Simulation summary

GW (G₀W₀@r²SCAN) gives Pb3Se9SrTa2 (P-3m1) a computed band gap of 0.73 eV.
DFT (LDA) predicts that Cs3TaSe4 (I-42m) (remark: without LO-TO splitting) has a highest zone-center phonon of 286 cm⁻¹.
In experiments on unstrained C8H10 (Pbca), the volume is 9.77 Å³/atom (150 K, diffraction). r²SCAN+D3(BJ) predicts that C8H10 (Pbca) (-1.5% biaxial strain in the (100) plane) (remark: doubtful: two programs disagree under rVV10) has a volume of 9.0 Å³ per atom.
DFT-PBEsol gives CdHg2MgS4 (Pmm2) an electron effective mass of 0.09 electron masses.
DFT (LDA) gives HgI2Pb2S2 (C2/m) (remark: doubtful: it includes the strain energy of another functional's geometry) a formation energy of -0.64 eV per atom.
SevenNet-l3i5 (machine-learned potential) predicts that Al3BSb7Tl3 (R3m) has a formation energy of 0.14 eV per atom.
DFT-r2SCAN gives CaSr4Zn (P4/mmm) (-2.4% biaxial strain in the (001) plane) a computed band gap of 0.00 eV.
GW (G₀W₀@HSE06) gives Se4TeZr (C2/m) a computed band gap of 1.07 eV.
r²SCAN+rVV10 predicts that Mo3Se6Te2Ti (Imm2) (at 8 GPa) has a density of states within about 0.4 eV of the Fermi level of 0.361 states/eV per atom.
GFN1-xTB (tight binding) gives TaSi4C5 (P3m1) a density of states within about 0.2 eV of the Fermi level of 0.318 states/eV per atom.
DFT-r2SCAN predicts that CoFe3NiPt (P4mm) has a density of states within about 0.2 eV of the Fermi level of 0.604 states/eV per atom, a spin polarisation near the Fermi level of -54.40 % and a largest spin moment on one atom of 3.085 μB.
DFT (LDA) predicts that S2Se2TiW (P-3m1) has a density of states within about 0.4 eV of the Fermi level of 0.298 states/eV per atom.